Simulation summary

Formula & Symmetry & Case & Method & Remark & Result & lab value \\
\hline
monoclinic Sn6GeSi5 & Pm & neutral Si antisite on the Sn site (site 5 of 6), 24-atom supercell, referenced to the pure elements & SevenNet-0 (machine-learned potential) & - & formation energy 0.00 eV & - \\
alpha-GeSe & Pnma & Nb substituting for Ge, 25% Nb & r2SCAN+rVV10 & doubtful: a missing or small moment may come from starting with too little spin, or none & calculated gap between filled and empty levels 0.000 eV & - \\
Zr2InAl & I4/mmm & - & PBEsol & - & volume 20.0 Å³ per atom & - \\
triclinic Hg3As2Cl2 & P-1 & neutral As vacancy, 35-atom supercell, referenced to the pure elements & LDA & doubtful: it includes the strain energy of another functional's geometry & formation energy 1.14 eV & - \\
antiferrodistortive SrTiO3 & - & Si-for-O substitution (4-fold site), sublattice concentration 1/24 & RS-DDH & - & calculated widest gap near the Fermi level 1.794 eV; calculated gap between filled and empty levels 1.794 eV; net spin moment of the cell 2 μB; largest spin moment on one atom 0.654 μB & undoped SrTiO3 (perovskite, I4/mcm): band gap = 3.22 eV (single crystal, 8 K, photoluminescence) \\
Ti2C & I41/amd & Na substituting for Ti, 1 in 16 & r2SCAN & - & density of states within about 0.4 eV of the Fermi level 0.584 states/eV per atom & - \\
CaIn3Bi2 & C2/c & - & HSE06 & doubtful: it includes the strain energy of another functional's geometry & formation energy -0.25 eV per atom & - \\
tetragonal YGe2TaO8 & I-4 & neutral O vacancy (site 1 of 2), 24-atom supercell, referenced to the pure elements & SevenNet-l3i5 (machine-learned potential) & - & formation energy 3.32 eV & - \\
MnS2 & P-3m1 & sheet, 2 layers & r2SCAN+rVV10 & - & ionization energy 6.01 eV & - \\
(1 1 0)-oriented tetragonal Ti5Co4Al surface & P4/mmm & 4.1 Å thick film & r2SCAN & doubtful & calculated band gap 0.00 eV & - \\
alpha-CdP2 & - & - & HISS & - & calculated widest gap near the Fermi level 2.458 eV; calculated gap between filled and empty levels 2.458 eV & CdP2 (phase not stated): band gap = 2.02 eV \\
tetragonal AuGaTe2 & I-42d & - & r2SCAN & - & shear modulus (Hill average) 21.48 GPa; Young's modulus (Hill average) 56.90 GPa; elastic constant C11 73.35 GPa; elastic constant C12 45.04 GPa; elastic constant C13 44.95 GPa; elastic constant C33 69.65 GPa & - \\
La10In3Sb3 & P-62m & neutral In interstitial, 32-atom cell, from the pure elements & r2SCAN+rVV10 & - & formation energy -1.16 eV & - \\
Cu3Au-type NbIr3 & - & - & PBEsol & - & density of states within about 0.4 eV of the Fermi level 0.429 states/eV per atom & - \\
B3 MgSe & - & Sn-for-Mg substitution, sublattice concentration 1/27 & r2SCAN & - & lattice constant a 5.977 Å; mean distance from the doped site to its 4 nearest neighbours 2.854 Å; change in volume per atom 1.515 % & - \\
CaNiPN & P4/nmm & (100) surface, 9.0 Å film & r2SCAN & - & mean distance to the nearest neighbour 1.946 Å; distance between the film's outermost nuclei 7.419 Å; shortest distance between two atoms 1.605 Å & - \\